First-principles data

Formula; Symmetry; System; Method; Remark; Result; experiment
TiWO5; P-1; -; r2SCAN+U; -; net moment 0.00 μB per atom; -
In3AgPd2Ti3Li2; Imm2; -; HSEsol; -; energy of formation -0.39 eV per atom; -
AlSiO2N; Cc; -; r²SCAN; -; net moment 0.00 μB per atom; -
Al8Zn9Na2; P6_3/mmc; -; r²SCAN; -; "mean ε2 of the transitions between bands from 800 to 2500 nm 86.5; mean absorption of a small sphere in water from 700 to 1350 nm 1.8 μm² per μm³; mean absorption of a small sphere in water from 400 to 700 nm 6.0 μm² per μm³"; -
NbSI3; Pna2_1; -; r2SCAN+D4; -; bulk modulus 11 GPa; -
Ba2Pb; Fm-3m; (110) surface; r²SCAN; -; surface energy 0.42 J/m²; -
CaHgO2; C2/m; -; r2SCAN+rVV10; -; energy of formation -1.96 eV per atom; -
Al2NiDy; Cmcm; -; r2SCAN+rVV10; -; "shear modulus 64 GPa; Young's modulus 159 GPa"; -
NbAsO4; Pna2_1; -; r²SCAN; -; electronic permittivity by r2SCAN 5.11; -
wurtzite BP; P63mc; -; r2SCAN+rVV10; -; volume 11.6 Å³ per atom; BP (F-43m): volume = 11.77 Å³/atom (diffraction)
Cu2Ac2O5; Ima2; -; r2SCAN+U; -; volume 14.1 Å³ per atom; -
KSbO5H4; P-1; -; G0W0 with spin-orbit coupling; -; calculated band gap 6.57 eV; -
AlZr3; Pm-3n; -; GGA-PBEsol; -; "density 6.07 g/cm³; energy above competing phases 58 meV/atom; states at Fermi level 1.30 per eV per atom"; AlZr3 (Pm-3m): density = 5.971 g/cm³ (X-ray density)
ZnAl2SnN4; I-4; temperature: 300, grain: 20, mass of: Al, mass: 69.7; Boltzmann equation in the hybrid HSE06, with Al's mass set to 69.7; -; "mean lattice thermal conductivity at 300 K by the Boltzmann equation in HSE06, with one element's mass changed 59.26 W/(m K); lattice thermal conductivity in its best direction at 300 K by the Boltzmann equation in HSE06, with one element's mass changed 59.47 W/(m K); lattice thermal conductivity in its worst direction at 300 K by the Boltzmann equation in HSE06, with one element's mass changed 58.84 W/(m K); ratio of the best direction's lattice thermal conductivity to the worst's at 300 K by the Boltzmann equation in HSE06, with one element's mass changed 1.01; mean lattice thermal conductivity with one isotope of each element at 300 K by the Boltzmann equation in HSE06, with one element's mass changed 64.80 W/(m K); mean width of the phonons, as a share of their frequency, at 300 K by the Boltzmann equation in HSE06, with one element's mass changed 0.36 %"; -
CaGe2(BO3)2; R-3; -; HSE; -; energy of formation -2.23 eV per atom; -
Tl4SrTe3; I4/mcm; (110) surface; r²SCAN; perhaps lowered by a distortion; surface energy 0.23 J/m²; -
Mg3VO4; I4/mmm; -; r2SCAN+U; -; "density 4.09 g/cm³; energy above competing phases 15 meV/atom"; -
rock-salt MgS; Fm-3m; temperature: 300, grain: 20; Boltzmann equation in PET-MAD, on a structure that the potential relaxed and DFT didn't; -; "share of the lattice thermal conductivity that is tunnelling between modes at 300 K by the Boltzmann equation in a learned potential 1.00 %; share of the heat-carrying phonons' scattering that is by four-phonon collisions at 300 K by the Boltzmann equation in a learned potential 20.1 %; free path beyond which half of the heat is carried at 300 K by the Boltzmann equation in a learned potential 21.0 nm; lattice thermal conductivity along a at 300 K by the Boltzmann equation in a learned potential 18.01 W/(m K); lattice thermal conductivity along b at 300 K by the Boltzmann equation in a learned potential 18.01 W/(m K); lattice thermal conductivity along c at 300 K by the Boltzmann equation in a learned potential 18.01 W/(m K)"; -
Fe5Co2S8; P-42m; -; r²SCAN; -; volume 19.2 Å³ per atom; -
LaPdBi; F-43m; temperature: 300, mass of: La, mass: 227.0; Boltzmann equation in the hybrid HSE06, with La's mass set to 227; -; "share of the lattice thermal conductivity that is tunnelling between modes at 300 K by the Boltzmann equation in HSE06, with one element's mass changed 1.18 %; share of the heat-carrying phonons' scattering that is by four-phonon collisions at 300 K by the Boltzmann equation in HSE06, with one element's mass changed 16.5 %; free path beyond which half of the heat is carried at 300 K by the Boltzmann equation in HSE06, with one element's mass changed 21.3 nm; lattice thermal conductivity along a at 300 K by the Boltzmann equation in HSE06, with one element's mass changed 3.74 W/(m K); lattice thermal conductivity along b at 300 K by the Boltzmann equation in HSE06, with one element's mass changed 3.74 W/(m K); lattice thermal conductivity along c at 300 K by the Boltzmann equation in HSE06, with one element's mass changed 3.74 W/(m K)"; -
TiPbBa2O6; Fm-3m; -; HSE; -; calculated band gap 2.95 eV; -
NbTaSiTe4; P2_1/c; temperature: 300, mass of: Ta, mass: 92.9; Boltzmann equation in r2SCAN+rVV10, with Ta's mass set to 92.9; -; "mean lattice thermal conductivity at 300 K by the Boltzmann equation in r2SCAN, with one element's mass changed 12.59 W/(m K); lattice thermal conductivity in its best direction at 300 K by the Boltzmann equation in r2SCAN, with one element's mass changed 18.47 W/(m K); lattice thermal conductivity in its worst direction at 300 K by the Boltzmann equation in r2SCAN, with one element's mass changed 1.52 W/(m K); ratio of the best direction's lattice thermal conductivity to the worst's at 300 K by the Boltzmann equation in r2SCAN, with one element's mass changed 12.12; mean lattice thermal conductivity with one isotope of each element at 300 K by the Boltzmann equation in r2SCAN, with one element's mass changed 12.89 W/(m K); mean width of the phonons, as a share of their frequency, at 300 K by the Boltzmann equation in r2SCAN, with one element's mass changed 0.80 %"; -
TiO2; Pbcn; -; HSE; -; calculated band gap 3.63 eV; TiO2 (phase not stated): band gap = 3.0 eV (bulk)
ZnHgSiSe4; I-4; -; r2SCAN+rVV10; -; energy of formation -0.52 eV per atom; -